Compound & Symmetry & Case & observed & Theory & Cell volume per atom [A^3/atom] \\
\hline
C10H6N4O4 & #69 & at 1 GPa & C10H6N4O4 (Fmmm) at ambient pressure: volume = 9.86 Å³/atom (293 K, diffraction) & rVV10 & 9 \\